DFT results

Compound & Symmetry & Case & Theory & Result & experiment \\
\hline
MgNi$_4$As$_2$ & P4$_2$/mnm & - & r2SCAN & bulk modulus B 150 GPa & - \\
SiTe & Cmc2$_1$ & - & HSE06 with spin-orbit coupling & difference between the direct and fundamental band gaps (HSE06+SOC) 0.14 eV; HSE06 band gap reduction due to spin-orbit coupling 0.07 eV & - \\
RhWO$_4$ & Cmmm & - & r2SCAN+U & largest site-resolved magnetic moment 0.46 μB; magnetization 0.00 T; energy by which FM order is favored over the best competing order -22 meV per magnetic atom & - \\
TiCoB & Cmcm & - & PBEsol & modulus of elasticity in shear 141.4 GPa; Young's modulus E 349 GPa & - \\
YSiTe$_3$ & R-3 & - & r2SCAN+rVV10 & total magnetic moment per atom 0.0 μB/atom & - \\
Cs$_3$Bi$_2$V$_3$O$_{12}$ & Cc & - & G0W0 with spin-orbit coupling & calculated band gap 4.8 eV & - \\
RbNaNb$_2$Se$_4$ & R3m & - & r2SCAN+rVV10 & enthalpy of formation -1.2 eV per atom & - \\
AcBeSi & P6$_3$/mmc & - & r2SCAN & crystal density 6.52 g/cc; formation energy with respect to competing phases 5 meV/atom; cohesion energy 4.49 eV per atom; D(E$_F$) 0.41 per eV per atom & - \\
ScIr3Si7 & R-3c & - & r2SCAN & modulus of elasticity in shear 128 GPa; Young's modulus E 315 GPa & - \\
GdFe$_3$Al$_2$ & P6/mmm & - & r2SCAN & largest site-resolved magnetic moment 7.42 μB; magnetization 0.18 T; modulus of the electron spin polarization P(E$_F$) 41 %; energy by which FM order is favored over the best competing order -122 meV per magnetic atom & - \\
Hf$_2$BeAs$_2$(10-12) & P6$_3$/mmc & - & r2SCAN & specific surface energy 0.6 J/m^2 & - \\
Cd4Te3Se & P-43m & - & r2SCAN+rVV10 & calculated minimum direct band gap 1.02 eV & - \\
Sr2AlRhO6 & P63/mmc & - & r2SCAN, from the optical spectrum & plasma frequency ω$_p$ of the free electrons 1.12 eV & - \\
YScSe$_2$ & R3m & - & r2SCAN & cell volume per atom 22 Å^3/atom & - \\
WMoS$_4$ & P-6m2 & - & r2SCAN+rVV10 & modulus of elasticity in shear 41 GPa; Young's modulus E 100 GPa & - \\
BaCa$_2$Bi$_3$ & P4/mmm & - & rev-vdW-DF2 & cell volume per atom 33 Å^3/atom & - \\
MgCd7Te16 & P-1 & temperature: 900, bands: hse06, carriers: electrons, doping: 19 & perturbation theory (r2SCAN) & ion-clamped dielectric constant passed to AMSET 12.0 & - \\
CsTe2O6 & R-3m & - & QSGW with the vertex & vertex-corrected QSGW band gap 2.17 eV; lowest direct QP bandgap (QSGW incl. vertex correction) 2.20 eV & band gap = 1.36 eV (powder, diffuse reflectance) \\
LiHf$_4$TiCo$_5$Sb$_4$Te$_2$ & P3m1 & temperature: 300 & HSE06 & proportion of heat-carrying phonon scattering due to 4-phonon interactions at 300 K (Peierls-Boltzmann equation, HSE06 hybrid functional) 5.7 %; thermal-conductivity-weighted median phonon mean free path at 300 K from HSE06 BTE calculations 27.8 nm & - \\
Ca4Tm2Pb2CO & P4/mmm & - & revTPSS & enthalpy of formation -1.1 eV per atom & - \\
Pd3Si2 & P21/m & (21-1) surface & r2SCAN & specific surface energy 1.3 J/m^2 & - \\
Ag$_2$SiO$_3$ & P2$_1$/c & - & Boltzmann equation in r2SCAN & r2SCAN coherence fraction κ$_C$/(κ$_P$ + κ$_C$) at 300 K 48 %; highest-to-lowest directional ratio of lattice thermal conductivity κ$_l$ at 300 K obtained by solving the BTE with r2SCAN force constants 1.71; lowest directional κ$_L$ at 300 K (r2SCAN, phonon BTE) 0.74 W/(m K); mode-averaged phonon linewidth normalized by frequency at 300 K with the r2SCAN meta-GGA 5.2 %; lattice thermal conductivity (κ$_{xx}$ + κ$_{yy}$ + κ$_{zz}$)/3 at 300 K (r2SCAN, BTE) 1.02 W/(m K) & - \\
Li$_2$IrAg & Fm-3m & - & r2SCAN & enthalpy of formation 0.1 eV per atom & - \\
Co23B6 & Fm-3m & - & r2SCAN & cell volume per atom 10 Å^3/atom & volume = 9.87 Å³/atom (diffraction) \\